Simulation summary

calcite-type CCoO3 by optB86b-vdW => B0 130 GPa; vs experimental value: bulk modulus 125 GPa (calcite structure, powder, 300 K, high-pressure energy-dispersive XRD)
CaN2Zn2 in P-3m1 by r²SCAN+rVV10 => energy required to separate the solid into free neutral atoms 3.63 eV/atom
211 MAX phase AlCNb2 by LDA => single-crystal elastic constant C33 315 GPa, single-crystal elastic constant C44 152 GPa, single-crystal elastic constant C66 120 GPa
hexagonal B2Mg by optB86b-vdW => formation energy from the elements -0.17 eV/atom; vs experimental value: formation enthalpy -55.66 kJ/mol, or -0.1923 eV/atom (calorimetry)
L12 Pd3Y in Pm-3m by rVV10 => average volume per atom 18.0 Å³/atom; vs experimental value: volume 16.74 Å³/atom (diffraction)
tetragonal BaMoO4 by PBE+U => unit cell dimension a 5.666 angstrom, c lattice constant 12.909 angstrom; vs experimental value: a = 5.62, c = 12.82 Å (scheelite, X-ray diffraction)
fcc Ir by revPBE => unit cell dimension a 3.882 angstrom; vs experimental value: a = 3.839 Å (293 K)
cotunnite-type CaH2 in Pnma by r²SCAN+D4 => computed energy band gap 3.51 eV
fluorite-type BaF2 by rVV10 => formation energy from the elements -4.06 eV/atom; vs experimental value: formation enthalpy -4.146 eV/atom (298 K)
CoPt3 in Pm-3m by HSE06+D3 => B0 262 GPa
chalcopyrite As2CdSi in I-42d, at the r2SCAN geometry by G0W0@r²SCAN, plus r²SCAN's shift by spin-orbit coupling => computed smallest valence-to-conduction band separation at the same k-point 1.45 eV; vs experimental value: band gap 1.6 eV (chalcopyrite, 298 K)
orthorhombic O3PbSr in Pnma by B3LYP => unit cell dimension a 6.060 angstrom, length of lattice vector b 8.421 angstrom, c lattice constant 5.918 angstrom; vs experimental value: a = 5.955 Å (298 K, powder XRD, on the paper's own axes)